First-principles data

orthorhombic ordered AuIn₀.₅Al₁.₅ (Fmm2)
functional: MACE-MPA-0 (machine-learned potential)
remark: without LO-TO splitting
highest optical phonon frequency at Γ: 256 cm^-1

tetragonal Au₄NI (I-4m2)
functional: PET-MAD-S 1.6 (machine-learned potential)
remark: without LO-TO splitting
highest optical phonon frequency at Γ: 504 cm^-1

FeNbO4 (Cmmm)
functional: PET-OMat-S (machine-learned potential)
remark: not the ground state; without LO-TO splitting
highest optical phonon frequency at Γ: 769 cm^-1
experimental value: FeNbO4 (monoclinic, ordered wolframite type, P2/c): highest zone-centre phonon = 818 cm⁻¹ (powder, Raman)

orthorhombic Ni₂InSb (Immm)
functional: PET-OMat-S (machine-learned potential)
remark: without LO-TO splitting
highest optical phonon frequency at Γ: 144 cm^-1